Calculated properties

Experiment gives unstrained CdO (Fm-3m) a volume of 12.95 Å³/atom (diffraction). GGA-PBEsol gives CdO (F-43m) (+0.75% biaxial strain in the (001) plane) an average volume per atom of 16.3 Å³/atom.
GGA-PBEsol gives W$_3$Ag$_2$ (Fmmm) (+2.4% (100) biaxial strain, out-of-plane dimension fixed) a mean NN distance of 2.737 Å, a minimum first-shell distance around Ag of 2.771 Å and a longest Ag–X distance (X = first-shell neighbor) of 3.339 Å.
PET-MAD-S 1.6 (machine-learned potential) gives a freestanding sheet of GaS (fixed GaSe cell) (remark: without LO-TO splitting) a top zone-centre optical mode of 336 cm^-1.
LDA (VWN) gives tetragonal BaO$_2$ (+2% uniaxial deformation along [100]) an effective mass of electrons of 0.56 m₀.
optB88-vdW gives 2H-SnS$_2$ an average volume per atom of 23.5 Å³/atom.
DFT-LDA gives Cd$_3$Cu$_2$MgO$_6$ (P4mm) a N(E) within ~0.4 eV of E$_F$ of 0.323 states/eV per atom.
HSE06 hybrid DFT gives a freestanding sheet of BaSn$_3$O$_4$ (fixed PbSn$_3$O$_4$ cell) (remark: doubtful) an ionization energy of 6.06 eV.
RPBE+SOC gives ScInN$_2$ (P4/mmm) an average volume per atom of 12.6 Å³/atom.